## tetragonal La2Pt3InGe4 (space group P-4m2, No. 115), La_{Pt}^{0} defect (4-fold site), cell size N_atoms = 30
r2SCAN results
DOS near EF (about ±0.4 eV): 0.372 states/eV per atom

## titanium dioxide-II (space group Pbcn, No. 60), Ag_{Ti} defect, 1/8 substitution
PBEsol results
substitution energy: 10.87 eV

## corundum-type V2O3 (space group R-3c), H substituting for O, 1 in 24
HISS results
total spin moment per cell: 33 μ_B
largest on-site spin moment: 1.859 μ_B

## FrNaH2 (space group P4/nmm), (100) surface, 9.0 Å film
PBEsol results
conduction band minimum below the vacuum level: 1.07 eV

## monoclinic Hg2AlGa3Se4Te4 (space group C2, No. 5)
HSE06 results
mixing energy relative to HgGa2Se2Te2 and HgAl2Se2Te2 in the C2 structure: 0.778 meV/atom

## cubic FeGa4 (space group Im-3m, No. 229)
PBEsol+DMFT results
maximum long-time d-shell magnetic moment in the paramagnetic phase: 0.476 μ_B
largest unscreened (instantaneous) d-shell local moment: 1.721 μ_B

## Fe4Pd4Ni (space group I4/mmm), (001) surface, 7.2 Å film
r2SCAN+rVV10 results
remark: doubtful
spin polarization near the Fermi level: -77.50 %

## orthorhombic Ba2CdBi2 (space group Cmc21, No. 36)
PBEsol results
V/N: 38.4 A^3/atom

## Sc2InN (space group Cmcm), (001) surface, 11.2 Å film
BLYP results
remark: doubtful: it includes the strain energy of another functional's geometry
surface energy σ: 0.62 J/m2

## YPd2Sn, film with its surfaces parallel to the (110) planes, about 7 Å thick, with rhodium in place of the outermost palladium
TASK results
DOS near EF (about ±0.2 eV): 0.601 states/eV per atom

## Sc2PdSi2, film with its surfaces parallel to the (100) planes, around 13 Å in thickness, indices relative to the ordered structure's axes, outermost Sc exchanged for Zr
HSE06 results
DOS near EF (about ±0.2 eV): 0.343 states/eV per atom

## cubic RuZn6 (space group Fm-3m, No. 225)
HSE06 results
formation energy per atom: -0.17 eV atom⁻¹

## cubic samarium nitride (space group Fm-3m, No. 225)
HSE06 results
net magnetization: 2.50 μ_B/atom
experiment: net moment 0.0175 μB/atom (roughly, with spin and orbital parts nearly cancelling)

## tetragonal ordered Nb2Se0.75S0.25 (space group I4mm, No. 107)
r2SCAN+D3(BJ) results
DOS near EF (about ±0.4 eV): 0.559 states/eV per atom
mixing energy relative to Nb2Se and Nb2S in the P4/nmm structure: 3.786 meV/atom

## VNi2Ga (space group P4/mmm), (110) surface, 3.7 Å film
GAM results
electron work function: 4.20 eV

## hexagonal MnPdP (space group P-62m, No. 189), V_{Mn}^{0} defect, cell size N_atoms = 27
HSE06 results
DOS near EF (about ±0.4 eV): 0.326 states/eV per atom
spin polarization near the Fermi level: 2.40 %
total spin moment per cell: 25.41 μ_B
largest on-site spin moment: 3.542 μ_B